Computed values

HSE06@PBE run on ordered Cd0.25Zn0.75Te [Cm, #8], at 12 gigapascals finished: computed band gap Eg = 1.54 eV
HSE06@PBE run on In6TeSe2S3 [Cm], -1.2% uniaxial strain along [100] finished: computed band gap Eg = 1.08 eV
GW (G0W0@PBEsol) run on Cu2InGaO4 [P2/m, #10] finished: computed band gap Eg = 1.69 eV
PBE0@PBE run on Na3WN3 [Cc, #9], biaxially strained by +1.5% in the (010) plane, cell otherwise fixed finished: computed band gap Eg = 3.43 eV
DFT-PBE run on AlSb [F-43m], +3% biaxial strain in the (001) plane finished: computed band gap Eg = 0.84 eV; vs expt.: unstrained AlSb (zincblende, F-43m): band gap 1.6 eV (0 K)
DFT-PBE run on B2 MgAg, biaxially strained by +3% in the (001) plane, cell otherwise fixed finished: computed band gap Eg = 0.00 eV; vs expt.: unstrained MgAg (Pm-3m): band gap 0 eV (metallic, no gap)
DFT-PBEsol run on BiCu2Sn [Pmmn] finished: computed band gap Eg = 0.00 eV
DFT-HSE06 run on RuS2 [Pa-3, #205], with the lattice vectors of RuSe2 finished: computed band gap Eg = 1.64 eV; vs expt.: unstrained RuS2 (Pa-3): band gap 1.3 eV (indirect)
DFT-HSE06 run on ordered SnS1.25Se0.75 [P3m1, #156] finished: computed band gap Eg = 1.21 eV; vs expt.: SnS1.25Se0.75 (alloy, P-3m1): optical gap 1.71 eV (300 K, piezoreflectance)
GW (G0W0@PBE) run on tetragonal PbTiO3 [P4mm] finished: computed band gap Eg = 3.23 eV
RPBE run on Ba2ZrTiO6 [Fm-3m] finished: computed band gap Eg = 2.28 eV; vs expt.: Ba2ZrTiO6 (alloy, Pm-3m): band gap 3.3 eV (diffuse reflectance)
DFT-PBEsol run on Sn2ZrTiO6 [P4/mmm, #123] finished: computed band gap Eg = 1.11 eV